Computed values

r2SCAN gives AuSi (Immm) (cell parameters taken from CuSi) a density of states within about 0.2 eV of the Fermi level of 0.170 states/eV per atom and a mean Fermi velocity of 9.286 10⁵ m/s.
SCAN+rVV10 gives Sc₃CoAl₃Ge₂ (P-62m) (+1.5% isotropic strain within the (10-10) plane) a volume of 16.9 Å³/atom.
HSE06 gives beta-Cu₂HgI₄ (+3% uniaxial strain parallel to [001]) a lowest optical phonon at the zone centre (negative if imaginary) of 38.34 cm⁻¹.
PBEsol predicts that Al2SnSe (I-42d) (on the lattice of Al2SnTe) has a theoretical band gap of 0.27 eV.
HSE06 predicts that LaPdCuZn (R3m) (-1.2% isotropic strain within the (11-20) plane) (remark: without LO-TO splitting) has a top optical phonon of 193 cm-1.
r²SCAN+D3(BJ)-ATM gives HgZn₃S₄ (Cm) a volume of 20.8 Å³/atom.
PBEsol gives SrAg2SnSi (I4mm) a resistivity times mean free path, ρλ (in the basal plane) of 18.22 10⁻¹⁶ Ω m², a resistivity times mean free path, ρλ (along c) of 11.87 10⁻¹⁶ Ω m², a Poisson's ratio (Hill average) of 0.303, a longitudinal speed of sound in a polycrystal of 4.098 km/s, a transverse speed of sound in a polycrystal of 2.180 km/s and an elastic Debye temperature of 258.6 K.
PBEsol gives Sc₃Al₂AgSe₈ (R3m) an energy of formation of -1.19 eV/atom.
PBEsol predicts that K2SnF6 (P-31m) has a volume of 17.8 Å³/atom.
HSE06 gives BaLi2AlS4 (I222) a volume of 22.3 Å³/atom.
In the lab, unstrained Ge (Fd-3m) shows a volume of 22.63 Å³/atom (diffraction). r²SCAN+D3(BJ) predicts that 4H-Ge (P6₃/mmc) (-2.4% uniaxial strain parallel to [11-20]) has a volume of 22.2 Å³/atom.
LDA predicts that In2GeF4 (I4/mmm) has a bulk modulus of 44 GPa.
PET-OMat-S (machine-learned potential) gives YRuIrSi₂ (I-4m2) a lowest optical phonon at the zone centre (negative if imaginary) of 130.2 cm⁻¹.
HSE06 predicts that Nb₅Mo₃ (P4/mmm) (remark: without LO-TO splitting) has a top optical phonon of 260 cm-1.
PBEsol+SOC gives VO₂(R) a net moment of 0.33 μB/atom.
PBEsol gives Mg2YAu2 (I4/mmm) an energy of formation of -0.62 eV/atom.
PBEsol predicts that AlFeB2O6 (R-3) (remark: not the ground state; without LO-TO splitting) has a top optical phonon of 1220 cm-1.
HSE06 gives Sn₂Pb₃S₂Te₃ (Cm) (remark: doubtful: it includes the strain energy of another functional's geometry) an energy of formation of -0.39 eV/atom.
HSE12s predicts that Lu₄Au₃Li (P4/mmm) has a lowest optical phonon at the zone centre (negative if imaginary) of 36.95 cm⁻¹.
BLYP+D3(BJ) predicts that Na₂CsNbO₄ (I-42m) (-2% isotropic strain within the (001) plane) (remark: without LO-TO splitting) has a top optical phonon of 795 cm-1.
OFR2 predicts that HfTiNb₈ (Cmmm) has a density of states within about 0.2 eV of the Fermi level of 1.543 states/eV per atom.
DD-RSH-CAM predicts that Ba₂SrO₃ (Cmcm) (at p = 3 GPa) has a theoretical band gap of 5.26 eV.
LDA gives Ga₃AlPBi₃ (Amm2) a density of states within about 0.2 eV of the Fermi level of 0.123 states/eV per atom.
r2SCAN predicts that TaV5 (P-3m1) has a density of states within about 0.2 eV of the Fermi level of 1.559 states/eV per atom, a Drude plasma energy (mean over directions) of 6.031 eV, a Drude plasma energy (in the basal plane) of 5.846 eV, a resistivity times mean free path, ρλ (mean over directions) of 5.293 10⁻¹⁶ Ω m², a resistivity times mean free path, ρλ (in the basal plane) of 5.441 10⁻¹⁶ Ω m² and a resistivity times mean free path, ρλ (along c) of 5.022 10⁻¹⁶ Ω m².